DFT results

r2SCAN run on TaNb3C2Sb2 [P3m1] finished: V/N = 15.9 Å3/atom
PBEsol run on HfPt2Ni [I4/mmm, no. 139] finished: ρ(300 K) = 13.5 μΩ cm
HSE06 run on ZrAuCu2 [Pmm2, no. 25] (remark: doubtful: it includes the strain energy of another functional's geometry) finished: formation energy from the elements = -0.17 eV/atom
PBEsol run on PtAl7 [Fm-3m] finished: ρ(300 K) = 10.7 μΩ cm
PET-MAD-S 1.6 (machine-learned potential) run on ordered Sn0.25Si0.125Ge0.625 [Cm, no. 8], +3% (001) biaxial strain finished: frequency of the lowest Γ-point optical mode (negative values denote imaginary frequencies) = 57.15 cm^-1
PBEsol run on Cs2LiBiCl6 [Fm-3m, no. 225] finished: V/N = 28.9 Å3/atom
PBEsol run on ZrAuCuIn [F-43m, no. 216] finished: c44 = 64.59 GPa, unscreened plasma energy averaged over polarisation directions = 4.992 eV, direction-averaged ρλ = 13.91 10⁻¹⁶ Ω m², Poisson's ratio (Voigt–Reuss–Hill average) = 0.381
MACE-MPA-0 (machine-learned potential) run on ordered Zn0.5Hg0.5PbO3 [R3, no. 146] finished: formation energy from the elements = -0.97 eV/atom
HSE06 run on Ca2GeAl [Cmcm, no. 63] (remark: without LO-TO splitting) finished: maximum zone-center phonon frequency (no LO-TO splitting) = 322 cm^-1
r2SCAN run on HgGa4P4Se [R3m, no. 160] finished: V/N = 21.7 Å3/atom
PBEsol run on Al5C3N [P63mc, no. 186], +1.5% (10-10) biaxial strain finished: V/N = 11.6 Å3/atom; vs observed: unstrained Al5C3N (P63mc): volume = 11.22 Å³/atom (diffraction)
HSE06 run on CuO [F-43m], -1.2% uniaxial strain along [110] (remark: without LO-TO splitting) finished: maximum zone-center phonon frequency (no LO-TO splitting) = 267 cm^-1; vs observed: unstrained CuO (monoclinic (tenorite), C2/c): highest zone-centre phonon = 625 cm⁻¹ (powder, 300 K, Raman spectroscopy)
HSE06+D3(BJ) run on Al2ZrN2 [C2/m, no. 12] finished: electronic density of states near the Fermi level (within about 0.4 eV) = 0.205 states/eV per atom
MACE-MPA-0 (machine-learned potential) run on Rb2AgAuTe2 [P-6m2, no. 187] finished: bulk modulus B = 24 GPa
LDA run on ordered Cd0.25Hg0.25Zn0.5Se [R3m, no. 160] finished: V/N = 24.7 Å3/atom
HSEsol run on CoCuAl2 [Imm2, no. 44] finished: polycrystalline shear wave velocity = 3.162 km/s, θD from the mean sound velocity = 462.0 K
GW (G0W0 from HSE06) run on baddeleyite-type HfO2 finished: calculated band-gap energy = 6.18 eV; vs observed: band gap = 5.7 eV (monoclinic)
PET-MAD-S 1.6 (machine-learned potential) run on ordered In0.2Ga0.4Al0.4As [Imm2, no. 44] finished: θD from the mean sound velocity = 319.7 K
PBEsol run on GaBAs2 [P-4m2], at 3 GPa (remark: without LO-TO splitting) finished: maximum zone-center phonon frequency (no LO-TO splitting) = 624 cm^-1
PBEsol run on MgZn3O4 [R-3m], at 4 GPa finished: frequency of the lowest Γ-point optical mode (negative values denote imaginary frequencies) = 103.4 cm^-1, mean phonon thermal conductivity κph at a temperature of 300 K = 7.648 W/(m·K), κ_lat ⊥ c at 300 K = 8.336 W/(m·K), κph ∥ c at 300 K = 6.272 W/(m·K), isotopically pure lattice thermal conductivity κ_pure at 300 K, averaged over x, y and z = 7.781 W/(m·K)
PBEsol run on SC16 GaAs [Pa-3, no. 205] finished: frequency of the lowest Γ-point optical mode (negative values denote imaginary frequencies) = 60.70 cm^-1
PET-OMat-S (machine-learned potential) run on Pd5Ni [P4/mmm, no. 123] finished: c44 = 78.65 GPa, Poisson's ratio (Voigt–Reuss–Hill average) = 0.362, speed of sound (longitudinal, polycrystalline) = 4.528 km/s, polycrystalline shear wave velocity = 2.103 km/s, θD from the mean sound velocity = 288.5 K
optPBE-vdW run on orthorhombic black P, applied [100]–[001] shear of +1.5% finished: frequency of the lowest Γ-point optical mode (negative values denote imaginary frequencies) = 133.4 cm^-1
MACE-MPA-0 (machine-learned potential) run on LaTi2CoPd [I4mm, no. 107] finished: V/N = 19.5 Å3/atom